DFT results

Formula & Symmetry & Case & Theory & Remark & Heat of formation [eV/atom] & expt. \\
\hline
defect chalcopyrite HgGa$_2$Te$_4$ & I$\bar{4}$ & - & LDA & - & -0.28 & - \\
As1 Fe1 O4 & Cmcm & - & PBEsol & doubtful: it includes the strain energy of another functional's geometry & -1.16 & As1 Fe1 O4 (P21/c): formation enthalpy -899 kJ/mol (298.15 K, calorimetry) \\
C2 Cd2 Mn3 Ni3 & P4mm & - & PET-OMat-S (machine-learned potential) & - & 0.01 & - \\
ordered In$_{0.5}$Ga$_{0.5}$As$_{0.75}$Sb$_{0.25}$ & P3m1 & - & PET-OMat-S (machine-learned potential) & - & -0.18 & - \\
ordered BaSn$_{0.5}$Ge$_{0.5}$F$_4$ & P4mm & - & r²SCAN+SOC & doubtful: it includes the strain energy of another functional's geometry & -3.27 & - \\
ordered Si$_{0.5}$Ge$_{0.5}$ & R3m & - & PBE & - & 0.02 & - \\
ordered Ta$_{0.5}$Nb$_{0.5}$MnRu$_2$ & R$\bar{3}$m & - & MACE-MPA-0 (machine-learned potential) & - & -0.25 & - \\
C1 Hf1 Si1 Sn1 & Pmm2 & - & rev-vdW-DF2 & doubtful: it includes the strain energy of another functional's geometry & 0.44 & - \\
IrNi3Si4 & Pm & - & r²SCAN & doubtful: it includes the strain energy of another functional's geometry & -0.55 & - \\
Mn3Fe3GaGe & P4mm & - & MACE-MPA-0 (machine-learned potential) & - & -0.07 & - \\
Sn6SiO8 & P63mc & - & MACE-MPA-0 (machine-learned potential) & - & -1.73 & - \\
ZrPtP2Cl2 & Pm & - & PBE+D3(BJ) & - & -0.88 & - \\
Zn3Pb5O8 & Imm2 & - & SevenNet-0 (machine-learned potential) & doubtful: it relaxed to a cell whose proportions differ from the given one's by over 8% & -1.14 & - \\
O3 Si1 Zn1 & C2/m & - & PBE+D3(BJ) & - & -2.06 & O3 Si1 Zn1 (phase not stated): formation enthalpy -1260 kJ/mol (298 K) \\
Co1 F1 O4 Sr3 & I4/mcm & - & PBE+U & - & -2.82 & - \\
F3 Li1 Nb1 & R$\bar{3}$ & - & MS2 & doubtful: it includes the strain energy of another functional's geometry & -2.49 & - \\
ordered InP$_{0.25}$As$_{0.75}$ & Amm2 & - & PET-MAD-S 1.6 (machine-learned potential) & - & -0.37 & - \\
Pt1 Se4 Sn1 & P2/m & - & r²SCAN+D3(BJ) & - & -0.46 & - \\
Ru2CoNi & P4/mmm & - & PBE & - & 0.30 & - \\
Ga1 O1 Se1 Tl1 & Pmm2 & - & SCAN & doubtful: it includes the strain energy of another functional's geometry & -0.92 & - \\
In1 Li1 Te2 & P3m1 & - & PBEsol & - & -0.51 & - \\
Bi1 Sb1 Se3 & Cc & - & PBEsol & - & -0.23 & - \\
Ge2 Pb1 Si1 & P3m1 & - & optB88-vdW & doubtful: it includes the strain energy of another functional's geometry & 0.24 & - \\
La2 O3 & P6/mmm & started as P-62m & MACE-MPA-0 (machine-learned potential) & - & -3.36 & La2 O3 (hexagonal, P-3m1): formation enthalpy -428.6 kcal/mol (298 K) \\